- NaLiTeO4 in I-4, uniaxially strained by +0.8% along [110]: B3LYP (remark: without LO-TO splitting) highest optical phonon frequency at Γ 786 cm^-1
- aluminium arsenide, strained +1.5% in shear between [001] and [110]: PBEsol lowest optical phonon frequency at Γ (imaginary shown as negative) 351.4 cm^-1, lattice thermal conductivity (κxx + κyy + κzz)/3 at 300 K 74.02 W/m-K, direction-averaged lattice contribution to the thermal conductivity at 300 K with every element isotopically pure 74.02 W/m-K [experiment: unstrained AlAs (F-43m): thermal conductivity 98 W/(m K) (300 K)]
- Mn2GaGe in Fm-3m: PBEsol density of electronic states g(E) within roughly 0.2 eV on either side of the Fermi level 0.851 states/eV per atom, mean carrier speed at the Fermi energy 3.269 10⁵ m/s, DOS spin polarization near EF -68.86 %, G_VRH 53.02 GPa, Hill-averaged Young's modulus 144.9 GPa, elastic tensor component C11 230.3 GPa
- PtIn2 in Fm-3m, strained +4.5% in shear between [110] and [001]: r2SCAN lowest optical phonon frequency at Γ (imaginary shown as negative) 130.2 cm^-1
- PdO2 in P-3m1: HSE06+D3 volume per atom 11.5 Å³/atom
- TaPd2Al in P4/mmm: r2SCAN density of electronic states g(E) within roughly 0.2 eV on either side of the Fermi level 0.589 states/eV per atom, mean carrier speed at the Fermi energy 5.539 10⁵ m/s
- Sr2CdH6 in Fm-3m, in the unit cell of Ba2CdH6: PBEsol (remark: without LO-TO splitting) highest optical phonon frequency at Γ 1190 cm^-1
- Ag4CuAl5 in P-6m2: LDA (VWN) density of electronic states g(E) within roughly 0.2 eV on either side of the Fermi level 0.238 states/eV per atom
- CdZn7S5Se3 in P3m1: r2SCAN calculated band gap 1.36 eV
- Sr2CaInC in P4/mmm: r2SCAN c-axis resistivity scaling figure of merit (ρ0λ) 18.50 10⁻¹⁶ Ω m²
- SrBi2S4 in R-3m: rVV10 directionally averaged hole effective mass (harmonic mean) 0.560 mₑ, G_VRH 23.43 GPa, Hill-averaged Young's modulus 58.96 GPa, elastic tensor component C11 89.05 GPa, elastic tensor component C12 26.86 GPa
- NaAlSbH in P63mc: r2SCAN lowest optical phonon frequency at Γ (imaginary shown as negative) 42.75 cm^-1
- Pb2CGe in P-4m2: r2SCAN density 8.318 g/cc, ⟨dNN⟩ 2.494 Å, lattice parameter a 4.089 Å, c 11.92 Å, Pb-site bond distance averaged over the first neighbor shell 2.482 Å
- Li2Ag2TiS4 in C222: WC volume per atom 22.8 Å³/atom
- ZrNb in P4/nmm: PBEsol ρph(300 K) in the ab plane 36.36 uOhm cm, c-axis resistivity due to electron-phonon scattering at 300 K 58.13 uOhm cm, total EPC strength λ 1.544, average distance an electron travels between collisions at 300 K 1.641 nm [experiment: Nb0.5Zr0.5 (alloy, Im-3m): resistivity 63 μΩ cm (polycrystal, 273 K, alloy wire); Nb0.5Zr0.5 (alloy, bcc, Im-3m): electron–phonon coupling constant 0.88 (by McMillan's formula)]
- PdCu2 in C2/m: PBEsol density of electronic states g(E) within roughly 0.2 eV on either side of the Fermi level 0.352 states/eV per atom
- antifluorite dilithium oxide, uniaxially strained by +1% along [001], zero transverse strain: PET-MAD-S 1.6 (machine-learned potential) total energy per atom referenced to zero strain 0.614 meV atom⁻¹, applied uniaxial stress (σ > 0 for tension) 2.396 GPa
- NaRbZnS2 in P3m1: PBEsol (remark: doubtful) static εr 11.3
- ZnNi2Cu3 in P6/mmm: AM05 volume per atom 12.4 Å³/atom
- HfTiZnIn in P4mm, biaxial ε∥ = -1.2%, (001) plane: r2SCAN calculated band gap 0.00 eV
- Zn6Te5S in Cm: HSE06+D3(BJ) lowest optical phonon frequency at Γ (imaginary shown as negative) 41.39 cm^-1
- Sr2Cu3Ge in R-3m, in the unit cell of Sr2Pd3Ge: HSE06 density of electronic states g(E) within roughly 0.2 eV on either side of the Fermi level 0.385 states/eV per atom
- Na6S2Se in I4/mmm: PBEsol elastic tensor component C33 52.54 GPa, elastic tensor component C44 17.16 GPa, Poisson's ratio νH in the Hill approximation 0.242, polycrystalline longitudinal sound velocity 4.868 km s⁻¹, speed of sound (shear waves, polycrystal) 2.839 km s⁻¹, Debye characteristic temperature from elastic data 325.3 K
- TaNb in Fd-3m: PET-OMAD-S (machine-learned potential) (remark: without LO-TO splitting) highest optical phonon frequency at Γ 194 cm^-1